Within r2SCAN meta-GGA, CaGa2SiP3N (Cm) is found to have a volume of 18.4 Å³ per atom. monoclinic Sr4BaN2Se2 (C2/m) was studied in MACE-MPA-0 (machine-learned potential), where its volume equals 28.2 Å³ per atom. Within r2SCAN meta-GGA, Cu2CdPbS4 (I-42m) is found to have a volume of 22.1 Å³ per atom. Within r2SCAN meta-GGA, FrYO2 (P63/mmc) is found to have a volume of 19.2 Å³ per atom. Within HISS, orthorhombic Ba3La intermetallic (Cmmm) is found to have a volume of 57.8 Å³ per atom. C15 V2Ta (-0.8% biaxial strain in the (111) plane) was studied in HISS, where its volume equals 14.6 Å³ per atom. Experiment gives unstrained V2Ta (Fd-3m) a volume of 15.29 Å³/atom (diffraction). tetragonal cesium rubidium thallium chloride (Cs2RbTlCl4) (I4/mmm) (-2% uniaxial strain along [001]) was studied in PET-OMAD-S (machine-learned potential), where its volume equals 36.7 Å³ per atom. monoclinic IrLiRb2I4Br2 (C2/m) was studied in PET-OMAD-S (machine-learned potential), where its volume equals 34.4 Å³ per atom.